When PbAlO(BO3) (Pnma) is measured, the volume is 11.33 Å³/atom (diffraction). Calculations on PbAlO(BO3) (Pnma) with PBE0 yield an atomic volume of 11.7 Å³ per atom.
In the lab, Bi12SiO20 (I23) shows a band gap of 3.25 eV (single crystal, spectroscopic ellipsometry). With G0W0 from r²SCAN, we obtain for sillenite-type Bi12SiO20 (at the r²SCAN equilibrium geometry) a theoretical Eg of 3.85 eV.